First-principles data

trigonal Ge5Sn (space group P-3m1, #164) | r2SCAN | density 5.373 g/cc | mean NN distance 2.494 Å | cell parameter a 4.109 Å | c-axis lattice parameter 20.37 Å | mean Sn-site bond distance (CN = 4) 2.596 Å
rhombohedral TeS3 (space group R-3c, #167) | r2SCAN | density 4.292 g/cc | mean NN distance 2.659 Å | cell parameter a 6.710 Å | c-axis lattice parameter 13.32 Å | mean S-site bond distance (CN = 2) 2.659 Å
orthorhombic BeZn4SeTe4 (space group Imm2, #44) | r2SCAN | density 5.457 g/cc | mean NN distance 2.546 Å | cell parameter a 4.200 Å | b lattice parameter 4.200 Å | c-axis lattice parameter 29.66 Å | mean Be-site bond distance (CN = 4) 2.493 Å
tetragonal BeHgGe2P4 (space group I-4, #82) | r2SCAN | density 5.015 g/cc | mean NN distance 2.281 Å | cell parameter a 5.433 Å | c-axis lattice parameter 10.74 Å | mean Hg-site bond distance (CN = 4) 2.498 Å
trigonal Hf2TiRh9 (space group P-3m1, #164) | r2SCAN | density 12.56 g/cc | mean NN distance 2.716 Å | cell parameter a 5.497 Å | c-axis lattice parameter 6.725 Å | mean Hf-site bond distance (CN = 12) 2.759 Å
monoclinic HfW2O8 (hafnium tungstate) (space group C2/m, #12) | rVV10 | density 6.348 g/cc | mean NN distance 1.815 Å | cell angle beta (conventional cell) 90.57 degrees | mean Hf-site bond distance (CN = 6) 2.082 Å
monoclinic YHSSe (space group P21/m, #11) | r2SCAN | density 4.031 g/cc | mean NN distance 2.097 Å | cell parameter a 5.631 Å | b lattice parameter 4.239 Å | c-axis lattice parameter 7.353 Å | cell angle beta (conventional cell) 109.4 degrees
Li2TaNbO6 (space group Imm2) | r2SCAN | density 5.145 g/cc | mean NN distance 1.890 Å | cell parameter a 5.516 Å | b lattice parameter 7.739 Å | c-axis lattice parameter 5.802 Å | mean Li-site bond distance (CN = 12) 2.744 Å
KPbF3 (space group Pmmn) | r2SCAN | density 4.929 g/cc | mean NN distance 2.290 Å | cell parameter a 4.551 Å | b lattice parameter 5.852 Å | avg. distance from Pb to its 4 NNs 2.237 Å
monoclinic KH2N (space group P21/m, #11) | r2SCAN | density 1.746 g/cc | mean NN distance 1.454 Å | cell parameter a 4.550 Å | b lattice parameter 3.753 Å | c-axis lattice parameter 6.170 Å | cell angle beta (conventional cell) 95.81 degrees; vs experiment: density = 1.64 g/cm³ (298 K), a = 4.586, b = 3.904, c = 6.223 Å (on the paper's own axes)
Ba2CaC3N6 (space group C2/m) | PBEsol | density 3.388 g/cc | mean NN distance 1.594 Å | cell parameter a 7.019 Å | b lattice parameter 12.14 Å | c-axis lattice parameter 5.574 Å | cell angle beta (conventional cell) 116.2 degrees
trigonal In2AlP2Bi (space group P-3m1, #164) | r2SCAN | density 6.540 g/cc | mean NN distance 2.736 Å | cell parameter a 3.797 Å | c-axis lattice parameter 10.73 Å | mean Bi-site bond distance (CN = 6) 3.260 Å
triclinic Sb2OSeS (space group P1, #1) | HSE06 (remark: doubtful: the cells may differ in a second way, such as a distortion that only some of them made, so their differences needn't come from the stated change) | density 4.831 g/cc | cell parameter a 4.155 Å | b lattice parameter 6.232 Å | c-axis lattice parameter 10.20 Å
tetragonal WRh4Al3 (space group P4/mmm, #123) | r2SCAN | density 10.38 g/cc | mean NN distance 2.579 Å | cell parameter a 2.893 Å | c-axis lattice parameter 12.93 Å | mean Rh-site bond distance (CN = 12) 2.704 Å
trigonal NbZrS3Te (space group P3m1, #156) | rVV10 | density 4.822 g/cc | mean NN distance 2.603 Å | cell parameter a 3.635 Å | c-axis lattice parameter 12.28 Å | mean Nb-site bond distance (CN = 3) 2.511 Å
YRh2GeAs (space group I4mm) | r2SCAN | density 8.467 g/cc | mean NN distance 2.581 Å | cell parameter a 4.098 Å | c-axis lattice parameter 10.33 Å | mean Rh-site bond distance (CN = 4) 2.453 Å